Calculated properties

According to r2SCAN+rVV10, Li$_2$C$_2$O$_4$ (space group P2$_1$/c, #14) has a bulk modulus B$_0$ of 56 GPa.
At the DFT-r2SCAN level, Li3RhIn2 (space group P-3m1) shows a formation energy of -0.4 eV/atom.
At the r2SCAN+U level, K$_2$Mn$_3$F$_{12}$ (space group R-3m, #166) (remark: the magnetic order is undecided) shows a total magnetic moment per atom of 0.6 μB/atom.
At the r2SCAN+rVV10 level, AgAuBr3Cl (space group C2) shows a calculated band gap of 0.6 eV.
According to r2SCAN+rVV10, BaTbCuS$_3$ (space group Cmcm, #63) (remark: 4f moments left out) has a total magnetic moment per atom of 0.0 μB/atom.
According to DFT-r2SCAN, ordered Zr$_{0.5}$Ti$_{0.5}$C (space group P6$_3$/mmc, #194) has a total magnetic moment per atom of 0.0 μB/atom.
At the DFT-r2SCAN level, La4Fe3O12 (space group P-1) shows a highest magnetic moment on any atom of 3.69 μB, a magnetization of 0.20 T and an energetic preference for ferromagnetism over the lowest-lying alternative ordering of -62 meV per magnetic atom.
At the r2SCAN+rVV10 level, TaNBr (space group Pmmn) shows a mass per unit volume of 7.96 g cm⁻³, an energy relative to the most stable decomposition products of 66 meV/atom, a cohesion energy of 6.05 eV/atom and a total density of states (TDOS) at E$_F$ of 0.20 per eV per atom.
At the diffusion Monte Carlo on cohesion (with LDA's fixed nodes, against r2SCAN+rVV10) level, Ca4P2O (space group I4/mmm) shows a DMC correction to the cohesive energy of -0.35 eV/atom.
According to DFT-r2SCAN, AgCo$_2$SeCl$_3$ (space group P222$_1$, #17) has an energy relative to the most stable decomposition products of 62 meV/atom.
According to DFT-r2SCAN, Ra$_5$SbSe$_4$ (space group C2/m, #12) has a formation energy of -1.9 eV/atom.
At the DFT-r2SCAN level, HfTaN$_3$ (space group R-3, #148) shows a formation energy of -1.5 eV/atom.
At the DFT-HSE06 level, KScW$_2$O$_8$ (space group C2/c, #15) shows a calculated smallest direct gap of 4.72 eV.
According to DFT-r2SCAN, Na$_3$Pb$_5$ (space group I4$_1$22, #98) has a formation energy of -0.2 eV/atom.
According to DFT-r2SCAN, CaH(NH2) (space group Pnma) has a formation energy of -0.6 eV/atom.
According to r2SCAN+rVV10, Y(OH)F2·H2O (space group Pnma) has a mass per unit volume of 3.74 g cm⁻³, an energy relative to the most stable decomposition products of 10 meV/atom and a cohesion energy of 4.89 eV/atom.
At the r2SCAN+U level, NiMnCrO$_4$ (space group Imma, #74) (remark: the magnetic order is undecided) shows a total magnetic moment per atom of 0.7 μB/atom.
According to r2SCAN linear response, Monte Carlo, cubic CsFeO$_2$ has a Néel temperature from linear-response theory of 1154 K.
At the DFT-HSE06 level, Cs$_2$CrF$_5$ (space group P4/mmm, #123) shows a formation energy of -3.0 eV/atom.
At the DFT-r2SCAN level, EuMgHF$_3$ (space group Cmc2$_1$, #36) shows a calculated band gap of 1.4 eV.
According to r2SCAN+U, LiScMo3O8 (space group P3m1) has a formation energy of -2.4 eV/atom.
Experimentally, PrMnO3 (Pnma) has a volume of 12.01 Å³/atom (diffraction). According to r2SCAN+U, PrMnO$_3$ (space group Pnma, #62) has an atomic volume of 12 Å³/atom.
At the DFT-r2SCAN level, GdCu$_2$O$_4$Cl (space group P4/mmm, #123) shows an atomic volume of 15 Å³/atom.
At the r2SCAN+rVV10 level, LiCuNbBr$_7$ (space group C2, #5) shows a mass per unit volume of 4.44 g cm⁻³, an energy relative to the most stable decomposition products of 25 meV/atom and a cohesion energy of 3.29 eV/atom.